{"formula": "ordered Hf0.25Zr0.75O2", "sg": "No. 111", "xc": "PBEsol", "calculated VBM–CBM gap [eV]": 4.1}
{"formula": "TiMoN", "sg": "No. 119", "case": "under biaxial strain of +0.8% in the (001) plane", "xc": "r2SCAN", "lattice strain Δd/d_0 of the (001) planes [%]": -0.836}
{"formula": "CrFeCuIn", "sg": "No. 99", "case": "P = 2 GPa", "xc": "PBE", "remark": "not the ground state", "density of states N(E) averaged over approximately E_F ± 0.2 eV [states/eV per atom]": 0.861, "⟨v_F⟩ [10⁵ m/s]": 2.055, "electron spin polarization in an energy window around E_F [%]": -38.51, "largest atomic spin magnetic moment [μ_B]": 2.957}
{"formula": "Cd2AsBr", "sg": "No. 156", "case": "at the lattice parameters of Cd2AsCl", "xc": "AM05", "lowest ω_opt(Γ) (< 0 if imaginary) [1/cm]": 34.10}
{"formula": "yttrium tantalate (YTaO4)", "sg": "No. 115", "xc": "rev-vdW-DF2", "average volume per atom [A^3/atom]": 11, "measured": "YTaO4 (P2/c): volume = 12.25 Å³/atom (diffraction)"}
{"formula": "TiVSi4", "sg": "Amm2", "case": "-1.2% biaxial strain in the (010) plane", "xc": "PBE", "remark": "doubtful: the k-mesh, or the interpolation on it, may be too coarse", "density of states N(E) averaged over approximately E_F ± 0.2 eV [states/eV per atom]": 0.508}
{"formula": "zinc-blende AlP", "sg": "F-43m", "case": "+0.75% biaxial strain in the (001) plane", "xc": "r2SCAN", "remark": "without LO-TO splitting", "ω_max(Γ) [1/cm]": 435, "measured": "unstrained AlP (zincblende, F-43m): zone-centre TO phonon = 54.5 meV"}
{"formula": "ordered MgI0.25Br1.75", "sg": "No. 8", "xc": "r2SCAN", "theoretical density [g cm⁻³]": 3.961, "average nearest-neighbor distance ⟨d_NN⟩ [Å]": 2.657, "lattice constant a [Å]": 12.55, "unit cell dimension b [Å]": 7.885, "unit-cell edge length c [Å]": 9.019, "∠(a, c) of the conventional cell [°]": 132.6}
{"formula": "GaAlNP", "sg": "No. 156", "xc": "PBEsol", "average volume per atom [A^3/atom]": 15}
{"formula": "NaCl-type lanthanum antimonide", "case": "P = 1 GPa", "xc": "LDA (VWN)", "remark": "doubtful", "density of states N(E) averaged over approximately E_F ± 0.2 eV [states/eV per atom]": 0.143}
{"formula": "IrNi3Ge2Si2", "sg": "No. 6", "case": "under biaxial strain of +4.5% in the (100) plane", "xc": "PBEsol", "average volume per atom [A^3/atom]": 14}
{"formula": "MgCd2Zn3Se6", "sg": "No. 157", "case": "+1.2% axial strain in the [1-100] direction", "xc": "PBE+U", "directional harmonic mean hole mass ⟨1/m_h*⟩⁻¹ [m0]": 0.361}